First-principles data

- Hf2Pd3Ag [P4mm]: PET-OMat-S (machine-learned potential) (remark: without LO-TO splitting) top zone-centre optical mode 178 cm⁻¹
- TiTaCoAl5 [P4/mmm]: DFT (PBEsol) (remark: not the ground state; without LO-TO splitting) top zone-centre optical mode 355 cm⁻¹
- 3R-niobium(IV) sulfide [R3m]: optB88-vdW (remark: without LO-TO splitting) top zone-centre optical mode 377 cm⁻¹ [experimental value: highest zone-centre phonon 450 cm⁻¹ (3-layer polytype, Raman spectroscopy)]
- Sc2RuNi [P4/mmm]: PET-OMat-S (machine-learned potential) (remark: without LO-TO splitting) top zone-centre optical mode 300 cm⁻¹
- Co7Ga [Fm-3m]: HSE12 (remark: doubtful: the cell isn't fully relaxed; without LO-TO splitting) top zone-centre optical mode 291 cm⁻¹
- RhAuAg4 [Pmmm]: SevenNet-0 (machine-learned potential) (remark: without LO-TO splitting) top zone-centre optical mode 172 cm⁻¹
- MgCd2S2Se [Imm2]: DFT (PBEsol) (remark: without LO-TO splitting) top zone-centre optical mode 334 cm⁻¹
- hydrogen [Pa-3], at 2 GPa: HSE06+D3 (remark: without LO-TO splitting) top zone-centre optical mode 4368 cm⁻¹ [experimental value: H2 (P63/mmc) at ambient pressure: highest zone-centre phonon 4150 cm⁻¹ (coherent Raman spectroscopy of the Q1(0) vibron)]
- ZrTiSi2 [Pmn21]: DFT (PBEsol) (remark: without LO-TO splitting) top zone-centre optical mode 433 cm⁻¹
- MgScGe2 [P4/mmm]: AM05 (remark: without LO-TO splitting) top zone-centre optical mode 277 cm⁻¹
- HfZrSn2As2 [P4mm]: SevenNet-l3i5 (machine-learned potential) (remark: without LO-TO splitting) top zone-centre optical mode 197 cm⁻¹
- MgSc2Ta [Cmmm]: DFT (PBEsol) (remark: without LO-TO splitting) top zone-centre optical mode 219 cm⁻¹